According to PET-OMat-S (machine-learned potential), Cd$_3$BiSbAs$_2$ (P$\bar{6}$m2) has a formation energy of 0.16 eV per atom.

At the DFT (PBEsol) level, iron (Fe) (Fm$\bar{3}$m) (remark: doubtful) shows a K$_0$ of 317 GPa. Measurements on Fe (alpha (bcc), Im-3m) find a bulk modulus of 164 GPa (powder, 298 K, X-ray diffraction in diamond anvil cell).

At the hybrid DFT (HSE06) level, wurtzite indium arsenide shows a calculated electronic band gap of 0.29 eV. In experiments on InAs (wurtzite, P63mc), the band gap is 0.44 eV (nanostructure, 300 K, polarized photocurrent spectroscopy).

According to WC, LaZn$_2$SnAs (P4/nmm) has a formation energy of -0.47 eV per atom.

At the r2SCAN+D3(BJ) level, In2PAs (P3m1) shows a calculated E$_g$^dir of 0.622 eV.

At the DFT (PBEsol) level, MnZrO$_3$ (R$\bar{3}$) shows a ρ of 5.391 g cm⁻³, an average nearest-neighbor distance ⟨d$_{NN}$⟩ of 2.053 angstrom, a cell length a of 5.394 angstrom, a unit-cell edge length c of 14.24 angstrom and a mean Zr-site bond distance (CN = 6) of 2.111 angstrom.

According to PET-OMat-S (machine-learned potential), TiMo$_3$C$_4$ (P3m1) has a G$_H$ of 55.68 GPa, a modulus of elasticity (Hill average) of 152.7 GPa, a single-crystal elastic constant C11 of 333.1 GPa, a single-crystal elastic constant C12 of 287.8 GPa, a single-crystal elastic constant C13 of 94.33 GPa and a single-crystal elastic constant C33 of 254.2 GPa.

According to SevenNet-0 (machine-learned potential), CoAl$_2$ (Cmmm) (at p = 5 GPa) (remark: doubtful: it relaxed to a cell whose proportions differ from the given one's by over 8%) has a volume of 12.4 Å³ per atom.

At the DFT (r2SCAN) level, strontium magnesium niobate (Sr$_3$MgNb$_2$O$_9$) (P$\bar{3}$m1) shows a volume of 12.8 Å³ per atom.

According to rev-vdW-DF2, NiCu$_5$ (R$\bar{3}$m) (in the PtCu$_5$ lattice) has a density of states N(E) averaged over approximately E$_F$ ± 0.2 eV of 0.538 states/eV per atom.

According to DFT (PBEsol), ordered CdS$_{0.2}$Te$_{0.8}$ (R3m) (-0.8% axial strain in the [11$\bar{2}$0] direction) (remark: doubtful: the gap is so narrow that the bands may be inverted) has a directional harmonic mean hole mass ⟨1/m$_h$*⟩⁻¹ of 0.108 m_e.

According to DFT (PBE), Dy$_3$V$_4$Ni$_9$C$_2$ (P6/mmm) has a volume of 13.4 Å³ per atom.

At the DFT (r2SCAN) level, ordered Sc$_{0.75}$In$_{0.25}$N (C2/m) (at p = 6 GPa) shows a calculated E$_g$^dir of 1.785 eV.

According to DFT (PBEsol), Ta4Nb2C3N3 (P-62m) has a formation energy of -0.84 eV per atom.

According to HSE06@PBE, SnSi5C6 (P3m1) (-1.5% biaxial strain in the (10-10) plane) has a calculated E$_g$^dir of 3.521 eV.

At the DFT-LDA level, GaAl2As3 (P3m1) (+1.6% uniaxial strain along [1-100]) shows a volume of 22.5 Å³ per atom.